Li13Si4 (Pbam): calculated and measured properties

### Formation energy
| source | value | notes |
|---|---|---|
| DFT (r2SCAN) | -0.268 eV/atom | calculated |
| measured | -416.5 kJ/mol, or -0.2539 eV/atom | formation enthalpy, powder, 298 K |
| measured | -417 kJ/mol, or -0.254 eV per atom | formation enthalpy, at 298 K, from hydrogen sorption equilibria |

### Volume
| source | value | notes |
|---|---|---|
| DFT (r2SCAN) | 15.6 Å³/atom | calculated |
| measured | 15.83 Å³/atom | diffraction |

### Density
| source | value | notes |
|---|---|---|
| DFT (r2SCAN) | 1.27 g/cm³ | calculated |
| measured | 1.24 g/cm³ | - |